First-principles data

According to DFT (r2SCAN), β-bismuth niobate has a computed max. energy gap near E_F of 2.873 eV and a computed energy gap between occupied and unoccupied states of 2.873 eV. Experimentally, BiNbO4 (P-1) has an optical gap of 3.36 eV (at an unstated temperature, by diffuse reflectance, on a polycrystal).
At the HSE12+SOC level, Hf₃In₅ in Cmmm shows a computed energy gap of 0.00 eV.
At the DFT (PBEsol) level, Mn₃Ir₂Pt₁₀Ga in Pmm2 (close pair) shows an electronic DOS in a window of about ±0.4 eV centered on the Fermi energy of 0.787 states/eV per atom, a spin polarization around the Fermi energy of 35.38 %, a total spin magnetic moment of the cell of 11.57 Bohr magnetons, a maximum local spin moment of 3.740 Bohr magnetons and a defect–defect interaction energy (negative if attractive) of -0.038 eV.
At the HSE06+D3(BJ) level, zirconium trisulfide in P2₁/m (remark: doubtful) shows an electron band mass of 0.76 mₑ.
At the DFT (r2SCAN) level, CaZrP₂O₈ in C2/m shows a VRH shear modulus G of 47.71 GPa, a Young's modulus E in the Hill approximation of 117.0 GPa, a ν (Hill average) of 0.226, a longitudinal sound velocity v_l (polycrystalline) of 6.318 km/s, a polycrystalline transverse sound velocity of 3.758 km/s and an elastic-constant Debye temperature T_D of 524.7 K.
At the HISS level, WTiSiGe₃ in C2 shows an electronic DOS in a window of about ±0.4 eV centered on the Fermi energy of 0.250 states/eV per atom.
According to DFT (r2SCAN), a neutral Mg vacancy in MgY₂AlN in P4/mmm (30-atom cell, from the pure elements) has a formation enthalpy of 1.98 eV.
At the HSEsol level, ordered AgCl₀.₅Br₀.₅(110) in I4̄2d (4.2 Å film) shows a computed min. direct gap of 3.493 eV.
According to DFT (PBEsol), Si substituting for Ga (4-fold site) in Ba2CuGa3Ge4 in C222 (1 in 9) has a substitution energy of 0.57 eV.
At the DFT (r2SCAN) level, a neutral Ag vacancy in BaAg2Sn3 in P6/mmm (36-atom cell, from the pure elements) shows a formation enthalpy of -0.09 eV.
At the r²SCAN+D3(BJ)-ATM level, TiVO₄(100) in Pmma (5.7 Å film) shows a total magnetic moment per atom of 0.17 μ_B/atom.
According to r²SCAN+D3(BJ), S at the O position (next to 1 Ca, 1 Te and 1 Zr) in CaZr₂TeO₈ in Cmmm (1 in 16) (remark: doubtful: the cell isn't fully relaxed) has a substitution energy of 3.63 eV.